At the r²SCAN+rVV10 level, Li2Mg[B6O7(OH)6]2·2H2O (P-1) shows a formation energy of -2.0 eV per atom. According to r²SCAN, AlHoPt (Pnma) has a N(EF) with SOC of 0.43 per eV per atom. According to r²SCAN, SrYPd4In2 (P-6m2) has a density of states at the Fermi energy of 0.52 per eV per atom. According to r²SCAN, barium pernitride (BaN2) (C2/c) has a magnetic moment per atom of 0.0 μB/atom. According to r²SCAN, LaNi2Zn (Pmmn) has a lightness (L*) of 80, a CIELAB red-green coordinate a* of 0.00, a CIELAB b* of 3 and a CIELAB chroma C* of 3. According to r²SCAN, Ca2N3Nb (Cmc21) has a Nb 4d orbital occupancy per atom of 3.2, a niobium 4d band centre (filled states only, valence band top at zero) of -2.61 eV, a N 2p orbital occupancy per atom of 4.4 and a nitrogen 2p band centre (filled states only, valence band top at zero) of -1.49 eV. According to r²SCAN, β-aluminum hydride has a mean net atomic charge of Al from Bader analysis of 2.38 e and a mean net atomic charge of H from Bader analysis of -0.79 e. At the r²SCAN level, Ba2Ca3Si7 (P-62m) shows a real part ε1 of the complex permittivity for 633 nm light of 8.9 and an imaginary dielectric function ε2(633 nm) of 7.7. According to r²SCAN, HfSc4Zr3 (C2/m) has a total spin moment (SOC included) of 0.70 μB per formula unit. At the r²SCAN level, F6LiRb2Y (Fm-3m) shows a calculated Eg of 8.1 eV. At the HSE level, NdO4Pd2 (I41/a) (remark: 4f levels left out) shows a calculated Eg of 0.0 eV. At the r²SCAN+rVV10 level, C11H7ClO3 (P-1) shows a cell volume per atom of 10 Å^3/atom. Experimentally, C11H7ClO3 (P-1) has a volume of 10.87 Å³/atom (290 K, diffraction). According to r²SCAN, LaHfN2 (R-3m) has a mean Bader basin volume V_Bader of La of 19.0 Å3, a mean Bader basin volume V_Bader of Hf of 11.1 Å3 and a mean Bader basin volume V_Bader of N of 13.6 Å3. According to r²SCAN+U, F6GaLiNi (P42nm) has a cell volume per atom of 11 Å^3/atom. According to r²SCAN, BaBi7O24Ti6 (P1) has a valence band effective density of states Nv at 300 K of 8.8e+19 per cm³, an energy offset ΔE to the next same-spin valence band of 0.09 eV and a magnitude of the VBM offset between spin channels of 0.07 eV. According to r²SCAN+rVV10, C6I17Nd12 (C2/c) has a mean Bader basin volume V_Bader of Nd of 20.9 Å3, a mean Bader basin volume V_Bader of C of 16.0 Å3 and a mean Bader basin volume V_Bader of I of 47.9 Å3.